- Sc4TiN4 [I4/m], (100) surface, 3.5 Å film: HISS (remark: doubtful) E_vac − E_CBM 1.9 eV
- Y8GeAs4S3 [R-3m, no. 166], aluminum-for-arsenic substitution (site 2 of 2), substituted fraction x = 1/8: DFT (r2SCAN) mean density of states in a window of roughly ±0.4 eV centred on EF 0.253 states/eV per atom
- BaCa2Mg, slab model of the (110) surface, slab thickness of about 12 Å, surface indexed in the ordered cell: HSEsol computed energy gap 0.0 eV
- C15 LaPt2, gold-for-platinum substitution, substituted fraction x = 1/16: DFT (PBEsol) mean density of states in a window of roughly ±0.4 eV centred on EF 0.507 states/eV per atom
- Fe7Co (11-20) surface [P-6m2, no. 187], t_film = 6.1 Å: hybrid DFT (HSE06) net spin moment 2.8 μB per atom
- AgCuInGaSe4 [I-4, no. 82], lead-for-copper substitution, substituted fraction x = 1/4: SG4 substitutional energy 1.2 eV
- TaPd2 [Immm, no. 71]: DFT-LDA mean density of states in a window of roughly ±0.4 eV centred on EF 0.591 states/eV per atom
- AgCrO3F [C2/m, no. 12], 2D form, 2 ML: SCAN+rVV10 ionization potential 8.0 eV
- BaYF5 [P4/mmm, no. 123], neutral barium vacancy, 28 atoms per supercell, pure elements as reference: SOGGA (remark: doubtful: it includes the strain energy of another functional's geometry) defect formation energy 13.3 eV
- Si4Ge3Sn [Cmm2], B substituting for Si (next to 1 Ge, 2 Si and 1 Sn), 1 in 16: DFT (r2SCAN) (remark: doubtful) substitutional energy 0.7 eV
- AuAlClBr3 [P1, no. 1], 2D form, 2 ML: rVV10 (remark: doubtful) E_vac − E_CBM 4.5 eV
- B1 NbC, platinum-for-niobium substitution, substituted fraction x = 1/27: DFT (PBEsol) (remark: doubtful) substitutional energy 5.0 eV
- ZrTaC, slab model of the (110) surface, roughly 9 angstroms thick, using the ordered phase's crystallographic axes, outermost carbon atoms replaced by boron: DFT (r2SCAN) mean density of states in a window of roughly ±0.2 eV centred on EF 0.579 states/eV per atom
- β-BiTaO4, germanium-for-oxygen substitution (site 8 of 8), substituted fraction x = 1/16: SCAN0 computed largest spacing between adjacent energy levels near the Fermi level 2.737 eV, computed energy of the lowest unoccupied state relative to the highest occupied state 2.737 eV; vs observed: undoped BiTaO4 (P-1): band gap = 3.06 eV (powder, UV-vis diffuse reflectance)
- Ni7Zn3 [C2/m, no. 12]: SevenNet-0 (machine-learned potential) incompressibility 191 GPa
- ZrTaSnSe6 [Cm]: HSE06+D3(BJ) mean density of states in a window of roughly ±0.2 eV centred on EF 0.195 states/eV per atom
- YMnCo4 [F-43m], neutral Co-on-Y antisite, 24-atom cell: r2SCAN+rVV10 mean density of states in a window of roughly ±0.4 eV centred on EF 0.768 states/eV per atom, spin polarization near EF -64.91 %, maximum site-projected spin moment 3.898 μB
- Ta4Ir5 [I4/mmm, no. 139]: hybrid DFT (HSE06) V/N 16 Å^3/atom
- V5Co [Cmmm, no. 65]: DFT-LDA computed energy gap 0.0 eV
- WRu3Si2 [P4/mmm, no. 123]: hybrid DFT (HSE06) (remark: doubtful: it includes the strain energy of another functional's geometry) heat of formation -0.6 eV per atom
- Mg2TaN3 (010) surface [C2/m, no. 12], t_film = 4.6 Å: hybrid DFT (HSE06) ionization potential 4.8 eV
- Ca2Pt6Si3 [P31m, no. 157]: DFT (PBEsol) mean density of states in a window of roughly ±0.4 eV centred on EF 0.392 states/eV per atom
- CaTiSb2 [R3m], (11-20) surface, 4.0 Å film: hybrid DFT (HSE06) (remark: doubtful: this k-mesh is coarse for a metal) ionization potential 4.7 eV
- Lu4Zr3O12 [P-1, no. 2], neutral antisite zirconium on the lutetium sublattice (site 1 of 2), 38 atoms per supercell, pure elements as reference: DFT-LDA (remark: doubtful: it includes the strain energy of another functional's geometry) defect formation energy 2.0 eV
- FrNa2SbS4 (100) surface [I-42m, no. 121], t_film = 7.3 Å: r2SCAN+rVV10 E_surf 0.3 J/m²
- 1T-NbTe2 [P-3m1]: optPBE-vdW mean density of states in a window of roughly ±0.4 eV centred on EF 0.605 states/eV per atom
- Fe2Co5Ni2Si (110) surface [P4/mmm, no. 123], t_film = 3.5 Å: DFT (PBEsol) net spin moment 1.4 μB per atom
- RbScO2 [I-42d, no. 122]: DFT (PBEsol) C13 40.15 GPa, C33 47.37 GPa, C44 22.47 GPa, isotropic Poisson ratio (VRH) 0.334, longitudinal wave speed cL in a polycrystal 4.522 km/s, vt (polycrystal) 2.260 km/s
- chalcopyrite AgAlSe2, sodium-for-aluminum substitution, 25% Na doping: mBJ (remark: doubtful) total spin magnetic moment of the cell 2 μB, maximum site-projected spin moment 0.297 μB
- Ta3B2 [P4/mbm, no. 127], gallium-for-boron substitution, 12.5% Ga doping: BEEF-vdW (remark: doubtful: the average over energy may be far from the value at the Fermi level itself, and can even change the other way) mean density of states in a window of roughly ±0.4 eV centred on EF 0.309 states/eV per atom
- Sb2STe2 [R-3m, no. 166], cadmium-for-antimony substitution, substituted fraction x = 1/14: rVV10 computed largest spacing between adjacent energy levels near the Fermi level 0.208 eV, computed energy of the lowest unoccupied state relative to the highest occupied state 0.000 eV
- Sr2Cu4GaSn3 [P-4m2], neutral Xe interstitial, 30-atom cell, from the pure elements: DFT (PBEsol) defect formation energy 5.0 eV